Task: estimate the r2SCAN+rVV10 result for C10H12N2O10Zn2 (P21/c).
Answer: volume 9.6 Å³ per atom
As measured, C10H12N2O10Zn2 (P21/c) has a volume of 10.22 Å³/atom (293 K, diffraction).

Q: What does DFT (r2SCAN) give for Ca2Cu4AgGa3 (P-4m2)?
A: The volume is 17.8 Å³ per atom.

Q: What does r2SCAN+rVV10 give for Sr₂MgZnBi₄ (I4̄m2, No. 119)?
A: The volume is 30.3 Å³ per atom.

Q: What does r2SCAN+rVV10 give for C16H8Br2N2 (Cc)?
A: The volume is 11.9 Å³ per atom.

Task: estimate the DFT (r2SCAN) result for YZnGe (P6₃/mmc, No. 194).
Answer: volume 20.1 Å³ per atom

Task: estimate the r2SCAN+rVV10 result for gamma-NH4Br (P4/nmm).
Answer: volume 10.7 Å³ per atom
When it is measured, the volume is 11.70 Å³/atom (diffraction).

Task: estimate the r2SCAN+U result for LiTiF₄ (Cmmm, No. 65).
Answer: volume 11.1 Å³ per atom

Q: What does r2SCAN+rVV10 give for K₅NaCl₆ (C2/m, No. 12)?
A: The volume is 28.8 Å³ per atom.

Task: estimate the DFT (r2SCAN) result for LaNi₄ZnGa₂ (R3̄m, No. 166).
Answer: volume 14.9 Å³ per atom

Q: What does DFT (r2SCAN) give for CsCrOsO₆ (P312, No. 149)?
A: The volume is 16.8 Å³ per atom.

Q: What does r2SCAN+U+rVV10 give for Tl₆MnI₈ (P3̄1m, No. 162)?
A: The volume is 39.6 Å³ per atom.

Task: estimate the DFT (r2SCAN) result for Mg₅Ag₂Ga₂ (C2/m, No. 12).
Answer: volume 19.3 Å³ per atom

Task: estimate the DFT (r2SCAN) result for Zr₆CoPd₂ (P6̄2m, No. 189).
Answer: volume 19.6 Å³ per atom

Task: estimate the r2SCAN+U result for La₃U₂O₁₀ (P1, No. 1).
Answer: volume 14.2 Å³ per atom

Task: estimate the DFT (r2SCAN) result for Sc4PdInAl2 (R-3m).
Answer: volume 19.9 Å³ per atom

Q: What does DFT (r2SCAN) give for Hf3Au4Sn4 (I-42m)?
A: The volume is 24.0 Å³ per atom.